First-principles data

When cubic MnVCs<sub>2</sub>F<sub>6</sub> (Fm-3m, no. 225) is calculated with HLE16, the total magnetic moment per atom is 0.20 μB per atom.
When tetragonal Al<sub>4</sub>Ru<sub>3</sub>Fe (P4/mmm, no. 123) (fixed FeNi<sub>3</sub>Al<sub>4</sub> cell) is calculated with HSE, the total magnetic moment per atom is 0.31 μB per atom.
When monoclinic GdGeO (C2/m, no. 12) (fixed GdSiO cell) is calculated with HSE, the total magnetic moment per atom is 0.00 μB per atom.
In the lab, unstrained AlNi3 (Pm-3m) shows a saturation moment per atom of 0.0563 μB (magnetization measurement). When gamma′-AlNi<sub>3</sub> (uniaxial ε_[001] = +2%, ε<sub>⊥</sub> = 0) is calculated with vdW-DF2, the total magnetic moment per atom is 0.17 μB per atom.
When paramontroseite VO<sub>2</sub> (Pnma, no. 62) (under biaxial strain of -1% in the (001) plane) is calculated with optPBE-vdW, the total magnetic moment per atom is 0.33 μB per atom.
We ran HSEsol on Fe2Co3Sn (P-3m1) (on the lattice of Fe2Co3Ge) and found that its total magnetic moment per atom is 1.83 μB per atom.
We ran BEEF-vdW on monoclinic YGdO<sub>2</sub>F<sub>2</sub> (C2/m, no. 12) and found that its total magnetic moment per atom is 1.17 μB per atom.
In experiments on unstrained SnNiCoMn (F-43m), the saturation moment per atom is 1.2 μB (5 K, magnetisation isotherm to 50 kOe). When cubic SnNiCoMn (F-43m, no. 216) (fixed MnCoNiAl cell) is calculated with HSE, the total magnetic moment per atom is 1.50 μB per atom.
In experiments on unstrained Fe0.75Pt0.25 (Pm-3m), the saturation moment per atom is 2.15 μB. We ran HSE on L12 PtFe<sub>3</sub> (under biaxial strain of +2.4% in the (110) plane, other dimensions fixed) and found that its total magnetic moment per atom is 2.45 μB per atom.
We ran HSE on BeMn2O3 (Imm2) (remark: not the ground state) and found that its total magnetic moment per atom is 1.67 μB per atom.
We ran DFT-LDA on RuAlCl6 (R-3m) (+2% uniaxial strain along [0001]) (remark: not the ground state) and found that its total magnetic moment per atom is 0.00 μB per atom.
When orthorhombic InAl<sub>2</sub>Co<sub>4</sub>Ge (Pmmm, no. 47) is calculated with HSEsol, the total magnetic moment per atom is 0.39 μB per atom.
We ran LDA (VWN) on orthorhombic Nb<sub>2</sub>CrCN<sub>2</sub> (Immm, no. 71) and found that its total magnetic moment per atom is 0.00 μB per atom.
When tetragonal Sn<sub>2</sub>Mn<sub>2</sub>Ba (I4/mmm, no. 139) is calculated with GGA-PBEsol, the total magnetic moment per atom is 0.00 μB per atom.
We ran DFT-LDA on rhombohedral TiMo<sub>2</sub>Te<sub>6</sub> (R-3, no. 148) (fixed Hf<sub>2</sub>TiTe<sub>6</sub> cell) and found that its total magnetic moment per atom is 0.00 μB per atom.
We ran optB88-vdW on TaMnIrRh (Pmmm) and found that its total magnetic moment per atom is 0.47 μB per atom.
When rhombohedral Mo<sub>4</sub>Se<sub>3</sub> (R-3m, no. 166) (fixed Bi<sub>4</sub>Se<sub>3</sub> cell) is calculated with rVV10, the total magnetic moment per atom is 0.86 μB per atom.
We ran BLYP on tetragonal CoSr<sub>2</sub>O<sub>2</sub>Cl<sub>2</sub> (I4/mmm, no. 139) and found that its total magnetic moment per atom is 0.35 μB per atom.
We ran GGA-PBEsol on hexagonal ordered SrCo<sub>3</sub>Al<sub>0.5</sub>Ga<sub>1.5</sub> (P-6m2, no. 187) and found that its total magnetic moment per atom is 0.37 μB per atom.
We ran r²SCAN on tetragonal BeMnGeSiAs<sub>4</sub> (I-4, no. 82) and found that its total magnetic moment per atom is 0.62 μB per atom.
When monoclinic OsHBr<sub>6</sub> (C2/m, no. 12) is calculated with rVV10, the total magnetic moment per atom is 0.00 μB per atom.
We ran r²SCAN on orthorhombic MnBa<sub>2</sub>O<sub>3</sub> (Immm, no. 71) and found that its total magnetic moment per atom is 0.57 μB per atom.
We ran r²SCAN on MnPd (Cmmm) (remark: not the ground state) and found that its total magnetic moment per atom is 2.23 μB per atom.
When rhombohedral CuAgF<sub>6</sub> (R-3, no. 148) (under biaxial strain of -1.2% in the (11-20) plane) is calculated with AM05 (remark: doubtful: a missing or small moment may come from starting with too little spin, or none), the total magnetic moment per atom is 0.00 μB per atom.